Calculated properties

Within GGA-PBEsol, ZrHfO4 (I4_1/a, no. 88) is found to have an a of 5.054 Å, a length of lattice vector c of 10.31 Å, a ρ_calc of 8.421 g/cc and a mean nearest-neighbour distance of 2.064 Å.

A nanosheet of 6H-CdI2 (P3m1, no. 156) (N = 3 layers) was studied in PET-OMAD-S+D3(BJ) (machine-learned potential), where its cleavage energy Ecl equals 0.37 J/m².

A neutral vacant gallium site in a sheet of GaInSe2 (supercell size: 48 atoms) was studied in GGA-PBEsol, where its work function equals 5.47 eV.

the LiH (001) surface (Fm-3m, no. 225) (thickness t = 22.1 Å) was studied in GGA-PBE, where its electron affinity equals 1.70 eV.

Within GGA-PBEsol, the β-AlNi (110) surface (thickness t = 12.1 Å) is found to have a work function of 4.86 eV. As measured, the (110) surface of AlNi (Pm-3m) has a work function of 4.8 eV (single crystal, (110) face).

Within PBE+D3, the ZnCuS2 (010) surface (Pmc2_1, no. 26) (thickness t = 19.5 Å) is found to have a work function of 5.65 eV.

Within BLYP, the WNbCN (11-20) surface (P3m1, no. 156) (thickness t = 8.8 Å) is found to have an electronic DOS in a window of about ±0.2 eV centered on the Fermi energy of 0.523 states/eV per atom.

the CrTi2N3 (010) surface (Immm, no. 71) (thickness t = 8.4 Å) was studied in PW91 (remark: doubtful: it includes the strain energy of another functional's geometry), where its surface energy equals 1.14 J/m².

PtZrSi (Pnma, no. 62) was studied in PW91 (remark: doubtful: it includes the strain energy of another functional's geometry), where its formation energy from the elements equals -1.14 eV/atom.

Within HSE03, beta-Sn3N4 is found to have a calculated smallest valence-to-conduction band gap at the same k-point of 0.952 eV. Measurements on Sn3N4 (γ, spinel, Fd-3m) find a band gap of 1.55 eV.

Within GGA-PBEsol, neutral hafnium on the lead site in TiHfPb2O6 (Amm2, no. 38) (supercell size: 30 atoms) (remark: doubtful: the moment doesn't fit the electron count, so bands are partly filled on this k-mesh) is found to have a total spin moment ms of the cell of 0.843 μB and a largest local spin magnetic moment μ_spin of 0.384 μB.

alpha-WB (I4_1/amd, no. 141) was studied in r²SCAN, where its formation energy from the elements equals -0.37 eV/atom. Measurements on it find a formation enthalpy of -71.1 kJ/mol (tetragonal, 298 K).

Y2Sc6AlGaN10 (P1) was studied in GGA-PBEsol (remark: doubtful: the gap is so narrow that the bands may be inverted), where its mh* (harmonic average over directions) equals 0.464 m0.

LaAuIn (P-62m) was studied in r²SCAN, where its electronic DOS in a window of about ±0.4 eV centered on the Fermi energy equals 0.511 states/eV per atom.

A bismuth-for-zirconium substitution (site 2 of 4) in Zr7HfN8 (C2/m, no. 12) (1 out of 14) was studied in r²SCAN, where its ΔE_sub equals 7.65 eV.

Within GGA-PBEsol, neutral interstitial copper in SnGe (P3m1, no. 156) (supercell size: 24 atoms) is found to have an electronic DOS in a window of about ±0.4 eV centered on the Fermi energy of 0.145 states/eV per atom.

Within PBE+D3(BJ), a nanosheet of WSSe (P-3m1, no. 164) (N = 5 layers) (remark: doubtful) is found to have an electron affinity of 4.20 eV.

Within GGA-PBE, rock-salt LaN is found to have an a of 5.305 Å, a ρ_calc of 6.802 g/cc, a mean nearest-neighbour distance of 2.653 Å and an average bond length from La to its 6 closest atoms of 2.653 Å. As measured, it has a = 5.3 Å (NaCl type) and a density of 6.9 g/cm³ (cubic, theoretical).

The (10-10) surface of cinnabar-type HgSe (P3121) (13.5 Å film) was studied in GGA-PBEsol, where its calculated smallest valence-to-conduction band gap at the same k-point equals 0.970 eV. When bulk HgSe (F-43m) is measured, the band gap is 0.0 eV (zero-gap material).

Within GGA-PBEsol, Na3P (Immm, no. 71) is found to have a volume of 20.6 Å3/atom. In experiments on Na3P (P63/mmc), the volume is 23.32 Å³/atom (165 K, diffraction).

A (110)-oriented film of InCu2La (thickness ≈ 7 Å, Au substituted for the outermost In) was studied in GGA-PBEsol, where its mean nearest-neighbour distance equals 2.733 Å, its separation of the outermost nuclei along the surface normal equals 5.003 Å and its separation between a replacement atom and the closest atom in the rest of the thin film equals 2.752 Å.

Within r²SCAN, monoclinic BiBaO3 (C2/m, no. 12) is found to have an electronic DOS in a window of about ±0.4 eV centered on the Fermi energy of 0.062 states/eV per atom.

the AlRu (001) surface (P2_13, no. 198) (thickness t = 9.5 Å) was studied in GGA-PBEsol, where its work function equals 4.67 eV.

The (010) surface of GeSiO4 (Cmmm) (9.2 Å film) was studied in rigid-ion Morse (force field), where its surface energy equals 1.95 J/m².

A nanosheet of 3R-NbS2 (R3m, no. 160) (N = 2 layers) was studied in r²SCAN+D3(BJ), where its cleavage energy Ecl equals 0.46 J/m².

Within GGA-PBEsol, a (100) film of BaSi (about 7 Å thick, with La for the outermost Ba) is found to have a mean nearest-neighbour distance of 2.797 Å, a separation of the outermost nuclei along the surface normal of 4.670 Å and a separation between a replacement atom and the closest atom in the rest of the thin film of 3.048 Å.

Within HSE06@PBE, InK6As3 (P2_1/m, no. 11) is found to have a calculated Eg of 0.90 eV.

the perovskite ZrBaS3 (100) surface (thickness t = 10.6 Å) was studied in HSE06@PBE, where its ionization potential (IP) equals 6.42 eV.

The (101) surface of Ni2B (I4/mcm) (8.1 Å film) was studied in GGA-PBE, where its mean nearest-neighbour distance equals 2.045 Å, its slab thickness between the outermost nuclei equals 6.833 Å and its shortest interatomic distance equals 1.986 Å.

the orthorhombic NiGe (010) surface (Pnma, no. 62) (thickness t = 3.4 Å) was studied in LDA, where its surface energy equals 1.61 J/m².

Within GGA-PBEsol, SnGeSb2Se2Te3 (Cm, no. 8) is found to have an average bond length from Ge to its 6 closest atoms of 2.909 Å and an average bond length from Sn to its 6 closest atoms of 3.042 Å.

Within GGA-PBE, Mo4NbY (F-43m, no. 216) is found to have an electronic DOS in a window of about ±0.4 eV centered on the Fermi energy of 0.651 states/eV per atom.